{"formula": "CrZnF₄", "sg": "P-1, no. 2", "xc": "r2SCAN+U", "remark": "the magnetic order is undecided", "largest atom-resolved magnetic moment [μB]": 3.12, "saturation magnetic polarisation J_s [T]": 0.63, "magnetic energy difference ΔE = E_other − E_FM (lowest-energy other order) [meV per magnetic atom]": 0.0}
{"formula": "YAlB₂O₆", "sg": "P6₃/m, no. 176", "xc": "r²SCAN", "atomic volume [Å^3/atom]": 9.8}
{"formula": "Ga₂MnCl₈", "sg": "Pc, no. 7", "xc": "r2SCAN+U+rVV10", "remark": "the magnetic order is undecided", "largest atom-resolved magnetic moment [μB]": 4.49, "saturation magnetic polarisation J_s [T]": 0.21, "magnetic energy difference ΔE = E_other − E_FM (lowest-energy other order) [meV per magnetic atom]": 0.0}
{"formula": "Re₃Mo₅O₂₄", "sg": "P1, no. 1", "xc": "r2SCAN+U", "ρ [g/cm³]": 5.58, "energy relative to competing phases [meV atom⁻¹]": 19, "density of states at the Fermi level [per eV per atom]": 0.18}
{"formula": "NaTlRhMo₂O₁₅P₃", "sg": "Pmn2₁, no. 31", "xc": "r2SCAN+U", "E_f [eV per atom]": -2.07}
{"formula": "GaNi₃As₃", "sg": "Pm, no. 6", "xc": "r2SCAN+rVV10", "ρ [g/cm³]": 7.36, "energy relative to competing phases [meV atom⁻¹]": 53, "E_coh per atom [eV per atom]": 4.15, "density of states at the Fermi level [per eV per atom]": 0.40}
{"formula": "Na₂KP", "sg": "Fm-3m, no. 225", "xc": "HSE", "HSE06 volume deformation potential of the minimum direct band gap [eV]": -5.74}
{"formula": "Ni2VGa", "sg": "Fm-3m", "xc": "r²SCAN", "atomic volume [Å^3/atom]": 11.8, "lab value": "volume 12.23 Å³/atom (diffraction)"}